Measurements on Fe3Si (Fm-3m) find a volume of 11.24 Å³/atom (diffraction). Within revPBE, D03 triiron silicide is found to have a volume of 11.2 Å³ per atom.